Calculated properties

With r2SCAN+D3(BJ)-ATM, we obtain for the point defect V_{Al}^{0} (site 4 of 4) in Al4Ga2InN7 [R3m] (42-atom cell, from the pure elements) an E_f of 9.53 eV.

Calculations on the (001) surface plane of BaGe2In4 [P42/mnm] (11.2 Å film) with PBEsol yield a near-Fermi-level density of states (DOS, window half-width ≈ 0.2 eV) of 0.482 states/eV per atom.

Calculations on the (110) surface plane of Ga2InSb3 [Cmc21] (4.3 Å film) with HSE06 yield a computed energy gap of 1.95 eV.

With sX-LDA, we obtain for Ag4Al3GaS8 [C2] a computed energy gap of 2.68 eV.

Measurements on undoped CaO3Sn (R-3) find a band gap of 4.4 eV (powder, optical absorption). With DD-r2SCANH, we obtain for the point defect Fe_{Sn} in ilmenite-type CaO3Sn (1 in 8) (remark: doubtful) a computed widest DOS gap near the Fermi level E_F of 3.726 eV.

With r2SCAN, we obtain for the (001) surface plane of Fe2GeO5 [Cmcm] (14.2 Å film) a largest atomic spin magnetic moment of 4.001 μB, a near-Fermi-level density of states (DOS, window half-width ≈ 0.2 eV) of 0.200 states/eV per atom and a spin polarization around the Fermi energy of -80.32 %.

Calculations on AlCo3Nb2 [P63/mmc] with r2SCAN yield a V/N of 13.0 Å3/atom.

With MACE-MPA-0 (machine-learned potential), we obtain for N4Sc2Zr3 [P-3m1] a wavenumber of the lowest-lying optical phonon at the Brillouin zone centre (negative if imaginary) of 67.59 1/cm.

With r2SCAN, we obtain for neutral vanadium on the Co site (next to 8 Si) in Co3Si5V [I-4m2] (36-atom cell, from the pure elements) an E_f of 2.61 eV.

With HSE06, we obtain for the (10-10) surface plane of Cu2MgPtSc4 [R-3m] (4.0 Å film) a computed energy gap of 0.00 eV.

Calculations on the point defect V_{Co}^{0} in Co2Fe9Pt [P4/mmm] (24-atom cell) with PBEsol+DMFT yield a largest long-lived d-shell local moment in the paramagnetic state of 2.411 μB and a maximum equal-time d-shell moment of 2.698 μB.

With HSE06, we obtain for the point defect Cd_{Bi} in BiLaNi [P63/mmc] (1 in 12) a near-Fermi-level density of states (DOS, window half-width ≈ 0.4 eV) of 0.344 states/eV per atom.

Calculations on Al5CdCo6Si3 [P31m] (far pair) with HSE12s yield a near-Fermi-level density of states (DOS, window half-width ≈ 0.4 eV) of 0.382 states/eV per atom.

Calculations on the point defect P_{Se} in Se2Sr [C2/c] (1 in 16) with r2SCAN+rVV10 yield a net spin magnetic moment per cell of 1 μB and a largest atomic spin magnetic moment of 0.308 μB.

With HSE06, we obtain for a neutral Pt vacancy (8-fold site) in SrPt5 [P6/mmm] (36-atom cell, Sr-rich) (remark: doubtful: it includes the strain energy of another functional's geometry) an E_f of 1.43 eV.

With PET-OMat-S (machine-learned potential), we obtain for the (001) surface plane of Au6RhZr2 [C2/m] (12.5 Å film) a γ_surf of 1.43 J/m^2.

Calculations on Sr2NiPdIn2 [Pmn21] with SOGGA yield a near-Fermi-level density of states (DOS, window half-width ≈ 0.4 eV) of 0.604 states/eV per atom.

With PBEsol, we obtain for the point defect Mo_{Ni} in NiSi2 [Fm-3m] (1 in 16) a substitution energy of 1.33 eV.

With PBEsol, we obtain for the (001) surface plane of MoRhTi3 [Cmcm] (4.4 Å film) a near-Fermi-level density of states (DOS, window half-width ≈ 0.2 eV) of 0.954 states/eV per atom.

Calculations on the (110) surface plane of Bi2MgSn [I-42d] (9.5 Å film) with HSE06 yield an ionisation energy of 4.68 eV.

With EAM (force field), we obtain for AuCu8 [I4/mmm] a Voigt–Reuss–Hill shear modulus of 54.43 GPa, a VRH Young's modulus of 148.2 GPa, a c11 of 270.2 GPa, a c12 of 105.5 GPa, a c13 of 159.7 GPa and a c33 of 219.2 GPa.

With PBEsol, we obtain for the point defect V_{Al}^{0} in AlMn2Ti [P4/mmm] (32-atom cell) a near-Fermi-level density of states (DOS, window half-width ≈ 0.4 eV) of 0.772 states/eV per atom, a spin polarization around the Fermi energy of -46.38 %, a net spin magnetic moment per cell of 24.97 μB and a largest atomic spin magnetic moment of 1.993 μB.

With r2SCAN, we obtain for the (110) surface plane of HfP2Sc [I41/amd] (3.7 Å film) a workfunction of 3.66 eV.

With r2SCAN+SOC, we obtain for the (101) surface plane of AuBaSc [P4/nmm] (12.1 Å film) (remark: doubtful: it includes the strain energy of another functional's geometry) a γ_surf of 0.83 J/m^2.